Simulation summary

LuCrO3 [Pnma], at 9 GPa by PBE+U (remark: not the ground state) -> net magnetic moment 0.60 μB/atom
tetragonal CuMnN2Tl [P-4m2, no. 115] by DFT-r2SCAN -> net magnetic moment 0.55 μB/atom
CoS2 [Pa-3], at 1.5 GPa by DFT-PBE -> net magnetic moment 0.29 μB/atom; vs experiment: CoS2 (Pa-3) at ambient pressure: saturation moment per atom = 0.31 μB
rhombohedral AlFeLa2O6 [R-3, no. 148], -0.5% (0001) biaxial strain by DFT-PBEsol -> net magnetic moment 0.10 μB/atom
trigonal Co2Pd [P-3m1, no. 164] by DFT-PBEsol -> net magnetic moment 1.25 μB/atom
monoclinic F2FeO2Sb [C2/c, no. 15] by DFT-PBEsol -> net magnetic moment 0.00 μB/atom
spinel CdCr2S4 [Fd-3m, no. 227], ε_biax = +2.25% in the (001) plane, all other strains zero by DFT-PBE -> net magnetic moment 0.86 μB/atom; vs experiment: CdCr2S4 (Fd-3m): net moment = 0.857 μB/atom (at 2 K, by SQUID magnetometry, on a single crystal)
NiAs-type CrTe [P63/mmc], +2% uniaxial strain along [11-20] by optB88-vdW -> net magnetic moment 1.97 μB/atom; vs experiment: unstrained CrTe (hexagonal pyrrhotite structure, P63/mmc): saturation moment per atom = 1.2 μB (0 K)
ThCo5 [P6/mmm] by DFT-r2SCAN -> net magnetic moment 1.14 μB/atom; vs experiment: saturation moment per atom = 0.783 μB (0 K)
HfMoS4, 2D slab by DFT-PBE (remark: doubtful) -> net magnetic moment 0.04 μB/atom
cubic Co3Fe [Pm-3m, no. 221] by DFT-r2SCAN -> net magnetic moment 2.03 μB/atom
triclinic As2CrO9Zn2 [P1, no. 1] by DFT-r2SCAN -> net magnetic moment 0.14 μB/atom
VFeCoGe [F-43m], -0.75% uniaxial strain along [111] by DFT-PBEsol -> net magnetic moment 0.48 μB/atom; vs experiment: unstrained VFeCoGe (alloy, Im-3m): saturation moment per atom = 0.4481 μB (100 K, magnetization isotherm to 3 T)
tetragonal GdLiO8S2 [P-4n2, no. 118] by PBE+U -> net magnetic moment 0.58 μB/atom
cubic AlCr4CuS8 [F-43m, no. 216], pressurized to 12 GPa by DFT-HSE06 -> net magnetic moment 0.86 μB/atom
hexagonal BaFeO3 [P6_3/mmc, no. 194] by DFT-PBEsol -> net magnetic moment 0.40 μB/atom; vs experiment: BaFeO3 (cubic perovskite, Pm-3m): saturation moment per atom = 0.7 μB (powder, in a saturating field, magnetisation)
HfS2Se2V, 2D slab by PW91 -> net magnetic moment 0.18 μB/atom
monoclinic CoF4Na2 [P2_1/c, no. 14] by DFT-r2SCAN -> net magnetic moment 0.43 μB/atom
Fe3CoPt3 [Cm] by DFT (LDA) -> net magnetic moment 1.54 μB/atom
B2 MnNi [Pm-3m, no. 221], pressurized to 8 GPa by DFT-r2SCAN -> net magnetic moment 2.35 μB/atom
infinite-layer CaCoO2 [P4/mmm, no. 123], +1% strain applied along the [100] axis by DFT-PBEsol -> net magnetic moment 0.50 μB/atom
hexagonal FePd [P6_3/mmc, no. 194] by DFT-PBE -> net magnetic moment 1.62 μB/atom; vs experiment: FePd (disordered fcc, Fm-3m): saturation moment per atom = 1.5 μB (298 K, atomically disordered)
monoclinic IMnSbSe2 [C2/m, no. 12], spin-polarized, FM by DFT-HSE06 -> net magnetic moment 1.00 μB/atom
CsCl-type GdZn, pressurized to 4 GPa by DFT (LDA) -> net magnetic moment 3.65 μB/atom; vs experiment: GdZn (CsCl type, Pm-3m) at ambient pressure: saturation moment per atom = 3.35 μB